YFePdSi2 (space group I-4m2), (100) facet, 7.9 Å film / DFT-HSE06 / theoretical band gap Eg 0.00 eV
ZnAs2 (space group P43212), (001) facet, 9.7 Å film / SCAN+rVV10 / theoretical band gap Eg 1.30 eV [measured: bulk ZnAs2 (monoclinic, P21/c): band gap 1.05 eV (exciton optical spectroscopy)]
Na3GaI4 (space group I4/mmm), (100) facet, 9.6 Å film / DFT-HSE06 / theoretical band gap Eg 3.15 eV
Nb2RhCo2 (space group P4/mbm), (100) facet, 13.5 Å film / HSEsol / theoretical band gap Eg 0.00 eV